Crystal, Space group, Case, Theory, Result, measured
rhombohedral CaTiF6, #148, -, DD-r²SCANH, excess of the least direct gap over the band gap by DD-r2SCANH 0.00 eV, -
tetragonal Rh2HfGe, #139, -, DFT (r2SCAN), net magnetic moment 0.00 μB per atom, -
thiospinel CuIr2S4, #227, -, DFT (r2SCAN), net magnetic moment 0.00 μB per atom, -
monoclinic Tl2Cu2GeS4, #13, -, HSE06+D3, volume 20.7 Å³ per atom, -
tetragonal LaPtGeSi2, #129, -, DFT (r2SCAN), formation energy -0.76 eV per atom, -
tetragonal Hf2GaSb3, #115, -, r²SCAN+rVV10, volume 21.9 Å³ per atom, -
hexagonal MoN2, #187, (0001) slab, r²SCAN+rVV10, work function 6.78 eV, -
Pt4AgGe, P-1, -, r²SCAN+rVV10, net magnetic moment 0.00 μB per atom, -
cubic AlSi3C4, #215, -, DFT (r2SCAN), density 3.07 g/cm³; cohesive energy 6.08 eV/atom; states at Fermi level 0.51 per eV per atom, -
"GaIn3P4 on Ge at +1% strain, cation first", -, -, DFT (PBEsol), size of the barrier's strain 0.628 %, -
"4H-SiC:Al ([Al] = 10^18.5 cm⁻³, growth temperature 2200 °C, anion share 1)", -, -, VASP (PBEsol with hybrid band edges), log10 of the holes per cm³ 16.22; log10 of the compensating charge per cm³ 15.18; supersaturation -1.46 eV, -
tetragonal BaFeO4, #141, -, r²SCAN+U, density 4.08 g/cm³; energy above competing phases 197 meV/atom, -
rhombohedral Hg2InTaO6, #148, -, DFT (r2SCAN), density 10.28 g/cm³; energy above competing phases 65 meV/atom; cohesive energy 4.51 eV/atom, -
orthorhombic Li2GeO3, #36, -, DFT (r2SCAN), binding energy of a hydrogen-like donor 243.79 meV; orbital radius of a hydrogen-like donor 4.8 Å; static permittivity that screens a point charge 6.4, -
Tl3VSe4, I-43m, "neutral Se vacancy, Se-rich", r²SCAN+rVV10, formation energy 2.86 eV, -
aragonite-type LaBO3, -, -, DFT (r2SCAN), calculated band gap 5.26 eV, -
orthorhombic ZrMoRu2As2, #31, -, DFT (PBEsol), formation energy -0.53 eV per atom, -
cubic Cs2KRhF6, #225, hydrogen interstitial defect, "the study of a defect (r²SCAN+rVV10, against HSE06's band edges)", "defect's formation energy in mid-gap, under the growth that favours it 2.44 eV; formation energy of interstitial H⁺ at the valence-band top -0.01 eV", -
RbCuH2, R-3m, -, DFT (r2SCAN), density 2.62 g/cm³; cohesive energy 2.34 eV/atom, -
tetragonal AcMg2PdSi, #139, -, DFT (r2SCAN), volume 22.3 Å³ per atom, -
"Al2O3: the α-Al2O3(0001) surface with 2 Cl and 2 H added, structure bb1125", -, -, DFT (r2SCAN), energy from the start -0.10 eV, -
orthorhombic RbLuZnTe3, #63, -, r²SCAN+rVV10, density 5.96 g/cm³; energy above competing phases -7 meV/atom; cohesive energy 3.66 eV/atom, -
rhombohedral LaAlO3, #167, -, "r²SCAN, of the electrons alone, at long wavelengths", refractive index 2.097; birefringence 0.012, "refractive index 2 (at 1240 nm, spectroscopic ellipsometry)"
"Cu2O, doped with 10^18 cm⁻³ Na, grown at 1030 °C with anion share 0.8", -, -, our DFT code (r²SCAN), log10 of the compensating charge per cm³ 16.97, -